Cd2AsBr in P3m1 by PBE+D3(BJ) (remark: without LO-TO splitting) => highest phonon wavenumber at q = 0 (without LO–TO splitting) 197 cm-1
ScNb2Co5B2 in Cmmm by GGA-PBE => net magnetization 0.00 μB/atom
ordered In0.5Ga0.5Te, nanosheet by HSE03 => calculated smallest direct gap 2.098 eV
TiO2 in P3221, ε_biax = +1.6% in the (0001) plane by rev-vdW-DF2 (remark: without LO-TO splitting) => highest phonon wavenumber at q = 0 (without LO–TO splitting) 950 cm-1; vs lab value: unstrained TiO2 (rutile, P42/mnm): highest zone-centre phonon 826 cm⁻¹ (B2g, highest Raman-active mode)
AlSb in F-43m, -2% uniaxial strain along [111] by HSE06@PBE => calculated smallest direct gap 1.880 eV; vs lab value: unstrained AlSb (sphalerite, F-43m): smallest direct gap 2.38 eV
monoclinic ZrO2 in P21/c, ε_biax = +2.25% in the (001) plane by DFT-LDA => CBM effective mass 1.50 m_e
NaY2FeO6 in R-3, +3% [0001] uniaxial strain, lateral dimensions fixed by r²SCAN => CBM effective mass 2.03 m_e
Ta2Co in I4/mcm by GGA-PBEsol => density of states within about 0.2 eV of the Fermi energy 0.821 states/eV per atom, polarization-averaged intraband plasma energy 3.736 eV, basal-plane Drude plasma energy ħω_p 3.766 eV, intraband plasma energy for polarisation parallel to the c axis 3.676 eV, direction-averaged ρλ 12.45 10⁻¹⁶ Ω m², basal-plane resistivity scaling figure of merit (ρ0λ) 12.46 10⁻¹⁶ Ω m²
TaNb5N6 in P-62m by AM05 => density of states within about 0.4 eV of the Fermi energy 0.202 states/eV per atom
ordered W0.5Mo0.5 in Cmmm, uniaxial strain ε = -1.6% along [001] by GGA-PBE => largest Mo–ligand distance in the first coordination shell 2.764 angstrom, average transverse strain 0.503 %
Ga4Te3Se in P3m1, +1% uniaxial strain along [0001] by r2SCAN+D3(BJ) (remark: doubtful) => CBM effective mass 0.16 m_e
NaSrTa2O6 in Cmmm, ε_biax = -1% in the (001) plane by LAK => density of states within about 0.2 eV of the Fermi energy 0.187 states/eV per atom, elastic strain energy 2.582 meV atom⁻¹, mean biaxial stress (tension positive) -2.795 GPa
CdZn2In2O6 in R3m by GGA-PBEsol => unit cell dimension a 3.453 angstrom, length of lattice vector c 43.08 angstrom, volumetric mass density 6.370 g cm⁻³, mean nearest-neighbour distance 2.043 angstrom, minimum first-shell distance around In 1.995 angstrom, largest In–ligand distance in the first coordination shell 2.244 angstrom
ordered GeS0.5Te0.5 in P4/mmm, pressure: 1.5 GPa by GGA-PBE => mean atomic volume 23.2 Å3/atom
YScO3 in R-3c by GGA-PBE => harmonic mean of the directional hole effective masses 0.776 m_e
tetragonal InTe in I4/mcm by GGA-PBE => unit cell dimension a 8.629 angstrom, length of lattice vector c 7.231 angstrom, volumetric mass density 5.981 g cm⁻³, mean nearest-neighbour distance 3.049 angstrom; vs lab value: a = 8.438, c = 7.141 Å (single crystal, 300 K, single-crystal X-ray diffraction), density 6.29 g/cm³ (tetragonal)